formula; symmetry; method; remark; result; experiment
Cu₄FeTiO₆; Cm; r2SCAN+U; -; "elastic shear modulus 40 GPa; modulus of elasticity in tension 109 GPa"; -
FeF₄ (iron tetrafluoride); I4₁md; HSE06; -; "calculated Eg^dir 3.75 eV; D_calc 3.41 g/cm³"; -
GeNbO; C2/m; r2SCAN; -; "D_calc 6.67 g/cm³; energy relative to competing phases 292 meV per atom; cohesive energy per atom 5.65 eV atom⁻¹; DOS at EF 0.30 per eV per atom"; -
RbAlSiTe₄; I222; HSE06; -; calculated energy gap 1.88 eV; -
CoPdGe; P4/nmm; r2SCAN; -; magnetic moment per atom 0.00 Bohr magnetons per atom; -
Hf₂V₅Ni₃; R3̄m; r2SCAN; -; "D_calc 9.27 g/cm³; energy relative to competing phases 112 meV per atom; cohesive energy per atom 5.16 eV atom⁻¹; DOS at EF 0.70 per eV per atom"; -
FeGaGe2; C2/m; r2SCAN; -; "D_calc 6.76 g/cm³; energy relative to competing phases 287 meV per atom; cohesive energy per atom 3.59 eV atom⁻¹; DOS at EF 0.39 per eV per atom"; -
La3Rh2Pt; P63/mmc; r2SCAN; -; V/N 25.4 Å^3/atom; -
Ga5Ge2; C2/m; r2SCAN; -; formation enthalpy 0.03 eV atom⁻¹; -
FeO₂ (iron dioxide); I4̄2d; r2SCAN+U; -; "largest site-resolved magnetic moment 2.98 Bohr magnetons; saturation magnetisation μ_0M_s 0.00 T; energy advantage of parallel spin alignment over the best alternative arrangement -148 meV per magnetic atom"; -
La₂Th₃; Immm; r2SCAN+rVV10; -; V/N 32.9 Å^3/atom; -
rock-salt SnSe; Fm-3m; vdW-DF3-opt2; -; "D_calc 6.04 g/cm³; energy relative to competing phases -90 meV per atom; DOS at EF 0.01 per eV per atom"; SnSe (Pnma): density 6.2 g/cm³
YBi₂SbTe₆; P4/mmm; r2SCAN+rVV10; -; "D_calc 6.38 g/cm³; energy relative to competing phases 279 meV per atom; cohesive energy per atom 3.04 eV atom⁻¹; DOS at EF 0.32 per eV per atom"; -
WGaSi; C2; r2SCAN; -; formation enthalpy -0.14 eV atom⁻¹; -
Li₃Y₂InF₁₂; C2/c; HSE06; -; calculated energy gap 7.62 eV; -
CoGeS₃; P4₂/mnm; HSE06; -; calculated energy gap 2.70 eV; -
Ni₄Pd₁₃Sn₃; P4/mmm; PBEsol; the magnetic order is undecided; "largest site-resolved magnetic moment 0.81 Bohr magnetons; saturation magnetisation μ_0M_s 0.15 T; abs((N_↑ − N_↓)/(N_↑ + N_↓)) at EF 72 %; energy advantage of parallel spin alignment over the best alternative arrangement 0.0 meV per magnetic atom"; -
Ba₂AgAu₆; I4/mmm; r2SCAN; -; "D_calc 11.36 g/cm³; energy relative to competing phases 148 meV per atom; cohesive energy per atom 3.49 eV atom⁻¹; DOS at EF 0.23 per eV per atom"; -
BiNbSb2Te6; P1; r2SCAN+rVV10; -; magnetic moment per atom 0.01 Bohr magnetons per atom; -
AlVO4; F-43m; HSE06; -; magnetic moment per atom 0.00 Bohr magnetons per atom; -
NiMoN2; P63/mmc; r2SCAN+DMFT at 600 K with a fixed double counting; -; minimum of the magnetic-ion character at the VBM and at the CBM (DMFT, 0 if gapless or if the gap is set by a wide band) 0.00 %; -
O3-type sodium chromium disulfide; -; r2SCAN; -; V/N 17.9 Å^3/atom; volume 17.77 Å³/atom (300 K, diffraction)
CrSi3; P-1; r2SCAN; -; formation enthalpy 0.03 eV atom⁻¹; -
AuIrO4; P21/c; r2SCAN+rVV10; -; formation enthalpy -0.53 eV atom⁻¹; -